Computed values

r²SCAN-L run on TiCr2 (Fd-3m), at 4 GPa finished: volume = 12.9 Å³/atom; vs experiment: TiCr2 (P63/mmc) at ambient pressure: volume 14.05 Å³/atom (diffraction)
hybrid DFT (HSE06) run on CdSc2O4 (P-42m) finished: volume = 16.7 Å³/atom
SevenNet-l3i5+D3(BJ) (machine-learned potential) run on rhombohedral lanthanum gallate, at p = 4.5 GPa finished: volume = 11.6 Å³/atom; vs experiment: LaGaO3 (R-3c) at ambient pressure: volume 11.91 Å³/atom (diffraction)
SevenNet-l3i5 (machine-learned potential) run on GdPtAl4Ge2 (R-3m) finished: volume = 19.9 Å³/atom
PET-OMat-S (machine-learned potential) run on SrAgAuSiTe3Se (P1) finished: volume = 31.4 Å³/atom
PET-OMat-S (machine-learned potential) run on Sr2IrCu (R3m) finished: volume = 31.0 Å³/atom
DFT (r2SCAN) run on Sr4PbO5 (I4/mmm) finished: volume = 17.4 Å³/atom
N12 run on IrAu5 (C2/m) finished: volume = 16.8 Å³/atom
DFT (r2SCAN) run on Si2Ge3 (R3m), at 4.5 GPa finished: volume = 20.6 Å³/atom
BEEF-vdW run on TaV5Rh2 (P-4m2), under biaxial strain of +1% in the (001) plane finished: volume = 14.6 Å³/atom
DFT-PBEsol run on RbSnTe2 (I4/mcm) finished: volume = 35.2 Å³/atom
hybrid DFT (HSE06) run on NaScAg2Cl6 (R3), at 6 GPa finished: volume = 21.3 Å³/atom
rMS-RPBEl run on Fe (Fm-3m), +1.5% uniaxial strain along [111] (remark: doubtful) finished: volume = 12.0 Å³/atom; vs experiment: unstrained Fe (Fm-3m): volume 11.58 Å³/atom (diffraction)
SevenNet-0 (machine-learned potential) run on Ba4YBiO8 (Cmmm) finished: volume = 18.6 Å³/atom
CHGNet 0.3.0 (machine-learned potential) run on Ru3Ni (Pmm2), +0.75% biaxial strain in the (001) plane finished: volume = 13.3 Å³/atom
DFT (r2SCAN) run on NbCu3Al (Cmcm), uniaxially strained by +0.75% along [001] finished: volume = 13.5 Å³/atom